First-principles data

Zr4BN (Imma) | r2SCAN | E_f: -0.91 eV per atom
HfNiBi (Pmma) | r2SCAN | E_f: -0.39 eV per atom
Cd2TeS (P3m1) | r2SCAN+rVV10 | E_f: -0.60 eV per atom
TiV3 (P4/nmm) | r2SCAN | E_f: 0.04 eV per atom
Sc5GeS5 (C2/m) | r2SCAN | E_f: -1.98 eV per atom
Cd4TeS3 (P-43m) | r2SCAN+rVV10 | E_f: -0.69 eV per atom
Ba5Al6O14 (Cmc2_1) | HSE06 | E_f: -3.03 eV per atom
gold (Fm-3m) | r2SCAN | E_f: 0.00 eV per atom
Y3AuAl3 (Cmcm) | r2SCAN | E_f: -0.59 eV per atom
Pr3Co13B2 (P6/mmm) | r2SCAN | E_f: -0.05 eV per atom
V2PdN (P6_3/mmc) | r2SCAN | E_f: -0.81 eV per atom
Ba3AsP2 (P-62m) | HSE06 | E_f: -1.18 eV per atom
La2C2Te (C2/c) | HSE06 | E_f: -0.91 eV per atom
Sc4HfN4 (I4/m) | r2SCAN | E_f: -1.90 eV per atom
CuV(PO4)2 (P2_1/m) | r2SCAN+U | E_f: -2.19 eV per atom
Cu2InGaO4 (P-3m1) | HSE06 | E_f: -1.27 eV per atom
olivine-type cadmium orthogermanate (Pnma) | r2SCAN | E_f: -1.56 eV per atom
tin sesquisulfide (P-3m1) | rev-vdW-DF2 | E_f: -0.43 eV per atom; vs experiment: Sn2S3 (Pnma): formation enthalpy = -263.59 kJ/mol, or -0.54639 eV/atom (298 K)
L21 Co2TiGa | r2SCAN | E_f: -0.51 eV per atom; vs experiment: formation enthalpy = -217 kJ/mol (give or take 0.027, at 298 K, by direct synthesis calorimetry)
ZnBeSe2 (I-42d) | r2SCAN | E_f: -0.88 eV per atom
W3B2 (P4/mbm) | r2SCAN | E_f: -0.28 eV per atom
Sc3Ni2 (I4/mmm) | r2SCAN | E_f: -0.35 eV per atom
Ti10O13 (C2/m) | r2SCAN | E_f: -3.00 eV per atom
CoAl6 (Cmcm) | r2SCAN+rVV10 | E_f: -0.16 eV per atom